At the PET-OMat-S (machine-learned potential) level, SrN6 (space group P21/m) shows a bulk modulus of 37 GPa. Measurements on SrN6 (Fddd) find a bulk modulus of 49.1 GPa.

At the GGA-PBEsol level, CuAlS₂ (copper aluminium disulphide) (space group P4₂/m, #84) (constrained to the CuAlSe₂ lattice) shows a bulk modulus of 7 GPa. In the lab, unstrained CuAlS2 (chalcopyrite, I-42d) shows a bulk modulus of 94 GPa.

At the GGA-PBEsol level, Co₂WSi₂ (cobalt tungsten silicide) (space group I4/mmm, #139) shows a bulk modulus of 244 GPa.

At the PET-MAD-S 1.6 (machine-learned potential) level, Ag3In5 (space group Pmmm) shows a bulk modulus of 51 GPa.

According to PET-OMat-S (machine-learned potential), AuMnZrS₄ (gold manganese zirconium sulfide) (space group Imma, #74) has a bulk modulus of 59 GPa.

At the HSE level, BeSnPSb (space group Cc) shows a bulk modulus of 65 GPa.

According to GGA-PBEsol, ZrNi₆Ge₆ (zirconium nickel germanide) (space group P6/mmm, #191) has a bulk modulus of 170 GPa.

According to MACE-MPA-0 (machine-learned potential), the Ti-Ru-Cu compound TiRuCu (space group I4mm, #107) has a bulk modulus of 144 GPa.

According to PET-OMAD-S (machine-learned potential), Y₂ZnSnN₄ (yttrium zinc tin nitride) (space group Pm, #6) has a bulk modulus of 92 GPa.

At the GGA-PBEsol level, UPdAs₂ (uranium palladium arsenide) (space group P4/nmm, #129) shows a bulk modulus of 132 GPa.

According to PET-OMat-S (machine-learned potential), Fe₆AlSi (iron aluminum silicide) (space group R-3m, #166) has a bulk modulus of 166 GPa.

At the GGA-PBEsol level, Zn₂HgSSe₂ (space group Cmc2₁, #36) shows a bulk modulus of 63 GPa.

According to r²SCAN, CoAg2Sn4 (space group C2/m) has a bulk modulus of 79 GPa.

At the GGA-PBEsol level, Rh3Mg2In (space group P4/mmm) (on the lattice of Rh3Zn2In) shows a bulk modulus of 195 GPa.

According to GGA-PBEsol, Na₆H₂ClF₃ (space group Cm, #8) has a bulk modulus of 32 GPa.

According to HSE, the Y-Ti-Nb-Ir compound YTiNbIr₂ (space group I-4m2, #119) has a bulk modulus of 173 GPa.

At the GGA-PBEsol level, In₂STe₂ (space group Imm2, #44) shows a bulk modulus of 22 GPa.

At the HISS level, LuSc₂ZnN (lutetium scandium zinc nitride) (space group P4/mmm, #123) shows a bulk modulus of 112 GPa.

At the MACE-MPA-0 (machine-learned potential) level, Bi₁₂HfO₂₀ (bismuth hafnium oxide) (space group I23, #197) shows a bulk modulus of 45 GPa.

According to GGA-PBEsol, ZrNi₂Sb (zirconium nickel antimonide) (space group P6₃/mmc, #194) has a bulk modulus of 164 GPa.

According to r²SCAN, Lu₂GeSe (space group R-3m, #166) (constrained to the Lu₂SiSe lattice) has a bulk modulus of 76 GPa.

At the HSE level, CuAl3P2S2 (space group P-4m2) (on the lattice of CuAl3P2Se2) shows a bulk modulus of 58 GPa.

According to GGA-PBEsol, Bi₂SbSe₄ (space group Imma, #74) has a bulk modulus of 46 GPa.

According to r²SCAN, Ba2AlAgO4 (space group P4/mmm) has a bulk modulus of 102 GPa.